DFT results

- ZnCrO4 [Cmcm], ion: H, by: interstitial, directions: 3: a search for hops corrected in HSE06 (with a learned potential, which alone relaxed some or all structures) energy barrier for interstitial hydrogen migration in three dimensions with the HSE06 hybrid functional 0.846 eV
- monoclinic Bi4As2S3 [C2/m]: r²SCAN+rVV10 atomic volume 27.3 Å³/atom
- monoclinic Li3GdI3Br3 [Cm]: r²SCAN+rVV10 atomic volume 29.6 Å³/atom
- tetragonal GdAg2 [I4/mmm]: r2SCAN meta-GGA max. atomic moment 7.14 μB, saturation magnetisation μ_0M_s 0.00 T, absolute DOS spin polarization at EF 0.00 %, energy by which FM order is favored over the best competing order -14 meV per magnetic atom
- orthorhombic NiRhGe2 [Pmc21], (011) slab, spin-unpolarized: r2SCAN meta-GGA E_surf 1.55 J/m2
- chalcopyrite magnesium germanium diphosphide: r2SCAN meta-GGA VB1–VB2 splitting at the VBM 0.23 eV
- hexagonal Lu3In [P63/mmc], (30-31) slab: r2SCAN meta-GGA work function 3.56 eV
- cubic U3Fe6Ge2 [Im-3m]: r2SCAN meta-GGA shear modulus 30 GPa, tensile modulus 82 GPa
- monoclinic InSn3Bi [P21/m], (101) slab: r²SCAN+rVV10 work function 4.15 eV
- rhombohedral Fe8Al [R-3], (22-43) slab: r2SCAN meta-GGA E_surf 2.37 J/m2
- sphalerite zinc(II) selenide: r²SCAN+rVV10 shear modulus 30 GPa, tensile modulus 78 GPa [measured: shear modulus = 28.9 GPa (polycrystal, ultrasonic pulse-echo overlap), Young's modulus = 70 GPa]
- rocksalt zirconium mononitride, (100) slab, slab: large: BEEF-vdW, on RPBE's structures CO adsorption energy (BEEF-vdW) -0.83 eV
- orthorhombic Cd5Te4Se [Imm2]: DD-r²SCANH with spin-orbit coupling lowest direct band-to-band transition energy minus band gap in DD-r2SCANH 0.00 eV
- BeAl2SiN4 [I-42m]: r2SCAN meta-GGA total magnetic moment per atom 0.00 μ_B/atom
- monoclinic Ba2Ti6O13 [C2/m]: r²SCAN+U formation energy from the elements -3.35 eV atom⁻¹
- monoclinic Ag2Ga2SeS3 [C2], arsenic incorporated on the sulfur sublattice: the study of a defect (r²SCAN, against HSE06's band edges) defect formation energy at mid-gap under the most favorable growth conditions 0.92 eV, mid-gap defect formation energy minimised over sites and allowed chemical potentials 0.92 eV